DFT-r2SCAN predicts that rock-salt SrO has a unit-cell parameter a of 5.160 angstrom. As measured, it has a = 5.14 Å (rock salt, 298 K).

BEEF-vdW gives spinel CoCr$_{2}$O$_{4}$ a unit-cell parameter a of 8.417 angstrom. Experimentally, it has a = 8.332 Å (spinel, X-ray diffraction).

DFT-PBEsol gives La$_{3}$CuO$_{2}$S$_{3}$ [#62] a unit-cell parameter a of 13.886 angstrom, a b-axis lattice constant of 3.893 angstrom and a length of lattice vector c of 12.381 angstrom. As measured, it has a = 14.032, b = 3.934, c = 12.521 Å (diffraction, on the paper's own axes).

AM05 gives Cs$_{5}$P$_{5}$Se$_{12}$ [#81] a unit-cell parameter a of 14.204 angstrom and a length of lattice vector c of 7.652 angstrom. In the lab, it shows a = 13.968, c = 7.546 Å (292 K, diffraction).